DFT results

NiPtRu<sub>2</sub> in P3m1, biaxially strained by -1.5% in the (0001) plane, cell otherwise fixed by PBEsol (remark: doubtful: the k-mesh, or the interpolation on it, may be too coarse) → density of states within about 0.2 eV of the Fermi level 1.273 states/eV per atom
ordered CuS<sub>0.5</sub>Se<sub>0.5</sub> in P3m1, -0.75% uniaxial strain parallel to [0001] by MACE-MPA-0 (machine-learned potential) → energy relative to the unstrained cell 0.357 meV/atom, uniaxial stress, positive in tension -0.815 GPa
As<sub>2</sub>MgO<sub>8</sub>Si in Amm2, +1% uniaxial strain parallel to [010] by HSE06@PBE → calculated band gap 4.11 eV
ScCu3Se3 in R-3 by vdW-DF → calculated smallest direct gap 0.936 eV
Fe<sub>2</sub>NNi<sub>2</sub> in P4/mmm by MACE-MPA-0 (machine-learned potential) → formation energy 0.05 eV per atom
FeLiS<sub>2</sub> in C2/m by PBE (remark: doubtful: it includes the strain energy of another functional's geometry) → formation energy -0.75 eV per atom
BaO<sub>9</sub>SnSr<sub>2</sub>Ti<sub>2</sub> in P3m1, biaxial ε<sub>∥</sub> = +2%, (11-20) plane by PET-OMat-S (machine-learned potential) → volume 13.5 Å³ per atom
O<sub>2</sub>Ti in P2<sub>1</sub>/c, using the ZrO<sub>2</sub> cell parameters by PBE → electron effective mass 1.43 electron masses; vs experimental value: unstrained O2Ti (anatase, I41/amd): electron mass 1 m_e (approximate)
ordered Sn<sub>0.4375</sub>Si<sub>0.5625</sub> in R3m, biaxial ε<sub>∥</sub> = -3%, (0001) plane by SevenNet-l3i5 (machine-learned potential) → volume 25.8 Å³ per atom
TaAl in R-3m by PBE → volume 17.3 Å³ per atom
trigonal Te in P3221, -1.6% uniaxial strain along [1-100] by revPBE → energy relative to the unstrained cell 0.616 meV/atom, uniaxial stress, positive in tension -0.273 GPa
N<sub>4</sub>O<sub>4</sub>Ta<sub>3</sub>V in Cm, -3% uniaxial strain parallel to [010] by SevenNet-l3i5+D3(BJ) (machine-learned potential) → energy relative to the unstrained cell 9.108 meV/atom, uniaxial stress, positive in tension -7.128 GPa
P<sub>2</sub>SiZn in Pmn2<sub>1</sub> by revPBE → calculated band gap 0.00 eV; vs experimental value: P2SiZn (chalcopyrite, I-42d): band gap 2.07 eV
diamond (C) by HSEsol → calculated band gap 5.25 eV; vs experimental value: band gap 5.5 eV (diamond, bulk)
Zn7MnAs4 in P-42m, at 1 GPa by PBE → density of states within about 0.4 eV of the Fermi level 0.391 states/eV per atom, spin polarisation near the Fermi level 3.64 %, largest spin moment on one atom 2.500 μB
Bi3Sb in R3m, +1% biaxial strain in the (0001) plane by PET-OMAD-S (machine-learned potential) → energy relative to the unstrained cell 1.399 meV/atom, mean in-plane stress, positive in tension 0.655 GPa
ordered Si<sub>0.5</sub>Ge<sub>0.5</sub>C<sub>7</sub> in Imm2, biaxial ε<sub>∥</sub> = +1.5%, (001) plane by PBE → volume 7.3 Å³ per atom
ordered Sn<sub>0.5</sub>Ge<sub>0.5</sub>O<sub>2</sub> in I-4m2 by PBE → volume 12.6 Å³ per atom
SnGeTe2, sheet by LDA (remark: doubtful) → ionization energy 4.09 eV
FeMnNi<sub>6</sub> in P4/mmm, [001] axis strained by +1.6%, remaining dimensions unchanged by PBE → density of states within about 0.2 eV of the Fermi level 0.743 states/eV per atom, spin polarisation near the Fermi level -41.04 %, largest spin moment on one atom 3.403 μB, energy relative to the unstrained cell 2.309 meV/atom, uniaxial stress, positive in tension 4.099 GPa
MnNiF4 in Cmmm by PBEsol → largest spin moment on one atom 4.334 μB
ordered Hf<sub>0.5</sub>Zr<sub>0.5</sub>SSe in P-3m1, biaxially strained by +2% in the (0001) plane, cell otherwise fixed by PBE+D3(BJ) → energy relative to the unstrained cell 8.249 meV/atom, mean in-plane stress, positive in tension 2.850 GPa
ordered W<sub>0.5</sub>Mo<sub>0.5</sub>O<sub>3</sub> in Pmm2, biaxial ε<sub>∥</sub> = -4.5%, (001) plane by LDA → volume 13.1 Å³ per atom
O<sub>3</sub>SnZn in C2/m by PBE0@PBE → calculated band gap 3.33 eV; vs experimental value: O3SnZn (phase not stated): band gap 3.5 eV (1e+20 carriers per cm³)
CdK<sub>4</sub>P<sub>2</sub> in R-3m by PBEsol → volume 35.2 Å³ per atom
ideal beta-cristobalite GeO2 in Fd-3m, on the lattice of TiO2 by PBE → calculated band gap 0.93 eV; vs experimental value: unstrained GeO2 (rutile, P42/mnm): band gap 4.68 eV (10 K, optical absorption)
SbSn in P4/mmm by PBE (remark: doubtful) → density of states within about 0.4 eV of the Fermi level 0.589 states/eV per atom, energy relative to the P-6m2 structure -109.0 meV/atom
CoFeNi<sub>2</sub> in Pmm2 by MEAM (force field) → bulk modulus 197 GPa
O<sub>4</sub>ScTa in P-4m2 by PBEsol (remark: doubtful) → electron effective mass 0.64 electron masses
AlInO<sub>3</sub> in R3c by PBEsol → density 6.171 g/cm³, mean distance to the nearest neighbour 1.935 Å, lattice constant a 5.151 Å, lattice constant c 13.34 Å, mean distance from the In site to its 6 nearest neighbours 2.195 Å
C<sub>2</sub>CrMo in R-3m by PBEsol → volume 9.3 Å³ per atom
Al<sub>5</sub>CoNi<sub>2</sub>Ru in Pmm2, at 4 GPa by PBEsol (remark: doubtful) → magnetic moment 0.17 μB per atom